RuNiCu3 (I4mm)
functional: PBE
remark: doubtful
bulk resistivity × MFP, c direction: 19.29 10⁻¹⁶ Ω m²

scheelite-type RuKO4, biaxial ε_∥ = +1.5%, (110) plane
functional: PBE
max. atomic spin moment m_s: 0.467 μ_B
experiment: unstrained RuKO4 (I41/a): ordered moment 0.57 μB (for Ru, 3.5 K, neutron powder diffraction)

AlNi3Fe3Sb (Amm2, no. 38), (001) in-plane biaxial strain of +1.5%, no out-of-plane cell relaxation
functional: PBE
magnetic moment: 0.83 Bohr magnetons per atom

Co5IrNb2 (Amm2, no. 38)
functional: MACE-MPA-0 (machine-learned potential)
atomic volume: 12.7 Å^3/atom

GaInSe2, two-dimensional structure, +1.6% in-plane uniaxial strain perpendicular to the shortest lattice vector
functional: SCAN
remark: doubtful
VBM depth below vacuum: 6.05 eV

Mg2Sb (I4/mmm, no. 139)
functional: PET-OMAD-S (machine-learned potential)
bulk modulus K: 46 GPa

Pb4SeTe3 (R-3m), -3% uniaxial strain along [11-20]
functional: PET-MAD-S 1.6 (machine-learned potential)
ΔE vs. the undeformed cell: 3.573 meV/atom
uniaxial stress σ (positive in tension): -1.107 GPa

Zr2Ag (Cmmm, no. 65)
functional: PET-MAD-S 1.6 (machine-learned potential)
atomic volume: 20.7 Å^3/atom
experiment: Zr2Ag (I4/mmm): volume 21.08 Å³/atom (diffraction)

wurtzite AlAs, biaxial ε_∥ = +1%, (0001) plane
functional: HSE06@PBE
calculated band gap E_g: 2.23 eV
experiment: unstrained AlAs (zincblende, F-43m): band gap 2.15 eV (298 K)

simple cubic Bi (Pm-3m, no. 221)
functional: r2SCAN
atomic volume: 34.4 Å^3/atom
experiment: Bi (R-3m): volume 34.99 Å³/atom (4 K, diffraction)

Zn2HgCdS4 (P1, no. 1), ordered P1 structure with 58% unlike-atom pairs
functional: Stillinger-Weber (force field)
atomic volume: 22.3 Å^3/atom

Cr2O3 (R-3c), at 7.5 GPa
functional: PET-OMat-S (machine-learned potential)
atomic volume: 9.9 Å^3/atom
experiment: Cr2O3 (R-3c) at ambient pressure: volume 9.62 Å³/atom (diffraction)

YAl3N4 (C2/m), on the lattice of YSc3N4
functional: PBE
hole effective mass (harmonic mean over directions): 0.322 m₀

MnCuRbN2 (P-4m2, no. 115), same cell size and shape as RbCuTaN2
functional: SCAN
DOS near E_F (about ±0.2 eV): 0.290 states/eV per atom
spin polarization P close to the Fermi level: 96.75 %
max. atomic spin moment m_s: 3.618 μ_B

W3MoSe8 (P-6m2), +0.5% biaxial strain in the (0001) plane
functional: GFN1-xTB (tight binding)
hole effective mass (harmonic mean over directions): 0.766 m₀
ΔE vs. the undeformed cell: 0.591 meV/atom
average in-plane normal stress (+ tensile, − compressive): 0.946 GPa

CdI2, sheet
functional: r2SCAN
electron affinity: 3.75 eV

wurtzite MgO, +1.6% uniaxial deformation along [11-20]
functional: rigid-ion Morse (force field)
ΔE vs. the undeformed cell: 0.576 meV/atom
uniaxial stress σ (positive in tension): 0.871 GPa

Zn6SiGeO2 (Imm2, no. 44)
functional: PBE
calculated band gap E_g: 0.00 eV

PtSnS4 (P3m1, no. 156), -2.4% uniaxial deformation along [11-20]
functional: r2SCAN
calculated min. direct gap: 1.657 eV

ZnMgBr4 (P2/m, no. 10), same cell size and shape as MgZnCl4
functional: PBE+D3(BJ)
frequency of the lowest Γ-point optical mode (negative values denote imaginary frequencies): 82.80 cm^-1
average high-frequency dielectric constant: 4.502
long-wavelength index of refraction (isotropic average): 2.122

TiWO5 (Pmc21)
functional: r2SCAN+rVV10
remark: doubtful: it includes the strain energy of another functional's geometry
formation enthalpy: -2.55 eV/atom

InBi3S3Se3 (R3m, no. 160), biaxial ε_∥ = +1%, (001) plane
functional: PBE+D3(BJ)
atomic volume: 26.2 Å^3/atom

ZnCd2S2Se (I-4m2, no. 119), biaxial ε_∥ = -1%, (001) plane
functional: PBEsol
a-axis lattice constant: 4.010 angstrom
c-axis lattice parameter: 17.68 angstrom
density: 5.061 g/cm³
mean nearest-neighbor separation: 2.451 angstrom
d_min(Zn–first shell): 2.354 angstrom
d_max from Zn to its first coordination shell: 2.354 angstrom

HfZrPb2O6 (I4mm, no. 107)
functional: HSE06
calculated band gap E_g: 3.23 eV